| crystal | symmetry | case | measured | theory | remark | result |
|---|---|---|---|---|---|---|
| Cs2RbCrF6 | Fm-3m | - | - | vdW-DF | - | largest spin moment on one atom 2.727 μB |
| hexagonal AuPdO2 | P63/mmc | Pd_Au⁰, supercell of 32 atoms | - | LAK | - | density of states within about 0.4 eV of the Fermi level 0.555 states/eV per atom |
| YMn2Al2C | P4/mmm | neutral Mn vacancy, 24-atom cell | - | AM05 | - | density of states within about 0.4 eV of the Fermi level 0.613 states/eV per atom; spin polarisation near the Fermi level -24.65 %; net spin moment of the cell 7.56 μB; largest spin moment on one atom 1.876 μB |
| RbNa2Au3Sb2 | R-3m | - | - | hybrid DFT (HSE06) | - | formation energy -0.46 eV/atom |
| Ni2Si | Pnma | Pt substituting for Ni (site 1 of 2), 1 in 16 | - | SCAN | doubtful: it includes the strain energy of another functional's geometry | substitution energy -0.08 eV |
| scheelite-type KTcO4 | I41/a | (001) surface, 6.3 Å film | - | DFT (r2SCAN) | - | surface energy 0.20 J/m2 |
| trigonal Al3Rh2Ni | P-3m1 | Vac_Al⁰ (8-fold site), supercell of 36 atoms | - | DFT (r2SCAN) | - | density of states within about 0.4 eV of the Fermi level 0.479 states/eV per atom |
| antiperovskite Sr3GeO | Pnma | - | volume 25.73 Å³/atom (diffraction) | DFT (r2SCAN) | - | volume 25.8 Å³/atom |
| Ti2Ge | P4/nmm | (100) surface, 11.0 Å film | - | hybrid DFT (HSE06) | - | calculated band gap 0.00 eV |
| triclinic Bi2HgSn2 | P-1 | (001) surface plane, film thickness 23.0 Å | - | OFR2 | doubtful | density of states within about 0.2 eV of the Fermi level 0.527 states/eV per atom |
| monoclinic In4PdCa | P21/m | Vac_In⁰ (next to 3 Ca, 6 In and 3 Pd), relative to the pure elements, supercell of 24 atoms | - | hybrid DFT (HSE06) | doubtful: it includes the strain energy of another functional's geometry | formation energy 1.62 eV |
| monoclinic Ga6PSb5 | Pm | Vac_Sb⁰ (site 1 of 5), supercell of 24 atoms | - | DFT (LDA) | - | density of states within about 0.4 eV of the Fermi level 0.297 states/eV per atom |